At the PBE+D4 level, an atomically thin sheet of AlPN2 (-0.8% in-plane biaxial strain) shows an electron effective mass of 0.33 m_e.
In experiments on InSb (F-43m), the shear modulus is 22.1 GPa (isotropic average of measured elastic constants). In experiments on InSb (zincblende, F-43m), the Young's modulus is 61.9 GPa (isotropic polycrystal average). According to r2SCAN, wurtzite indium antimonide has a shear modulus (Hill average) of 21.31 GPa, a Young's modulus (Hill average) of 54.61 GPa, an elastic constant C11 of 74.25 GPa, an elastic constant C12 of 30.95 GPa, an elastic constant C13 of 19.57 GPa and an elastic constant C33 of 86.45 GPa.
According to r2SCAN, La2MnAlS6 (P4/mmm) (remark: doubtful) has a density of states within about 0.2 eV of the Fermi level of 0.077 states/eV per atom, a spin polarisation near the Fermi level of 71.32 % and a largest spin moment on one atom of 3.582 μB.
At the PBE level, laffittite (AgHgAsS3) ((001) in-plane biaxial strain of +0.5%) shows an electron effective mass of 0.52 m_e.
According to r2SCAN+rVV10, MnZnO2 (P1) has a largest spin moment on one atom of 3.924 μB.
At the PBE+D3(BJ) level, AlB2N3 (P3m1) shows a computed band gap of 0.00 eV.
According to PBEsol, Mg7La (P4/mmm) (+2% (001) biaxial strain, out-of-plane dimension fixed) has a density of states at the Fermi level of 0.557 states/eV per atom, an energy relative to the unstrained cell of 5.022 meV/atom and a mean in-plane stress, positive in tension of 1.546 GPa.
In the lab, unstrained Mo2BC (Cmcm) shows a density of 8.74 g/cm³ (from unit cell). At the PBEsol level, molybdenum borocarbide (I-4m2) ((001) in-plane biaxial strain of -2%) shows a lattice constant a of 3.038 Å, a lattice constant c of 17.16 Å, a density of 9.006 g/cm³, a mean distance to the nearest neighbour of 2.037 Å, a shortest distance from Mo to its first shell of neighbours of 2.264 Å and a longest distance from Mo to its first shell of neighbours of 2.495 Å.
According to PBE, Li2GeTeO6 (R3) (+2% (0001) biaxial strain, out-of-plane dimension fixed) has a hole mass (harmonic mean over directions) of 2.482 m_e, an energy relative to the unstrained cell of 6.769 meV/atom and a mean in-plane stress, positive in tension of 5.837 GPa.
According to PBE+U, Zn2Ta2CrO8 (C2/c) has a formation energy of -2.65 eV/atom.
According to rev-vdW-DF2, FeMn (Pm-3m) has a formation energy of 0.08 eV/atom.
At the PBEsol level, DyPtBi (F-43m) ((001) in-plane biaxial strain of +3.6%) shows a volume of 25.7 Å³/atom.